* CaBaZr2O6 (P4/mmm): PBE0@PBE calculated band-gap energy 5.8 eV
* InAlO3 (R32): GW (G0W0 from PBE) calculated band-gap energy 4.5 eV
* niobium subnitride (P-3m1): LDA calculated band-gap energy 0.0 eV; vs expt.: Nb2N (phase not stated): band gap = 0 eV (a metal, no gap)
* wurtzite magnesium monoxide (P63mc), +1.6% axial strain in the [11-20] direction: GW (G0W0 from PBE) calculated band-gap energy 5.5 eV; vs expt.: unstrained MgO (rock salt, Fm-3m): band gap = 7.83 eV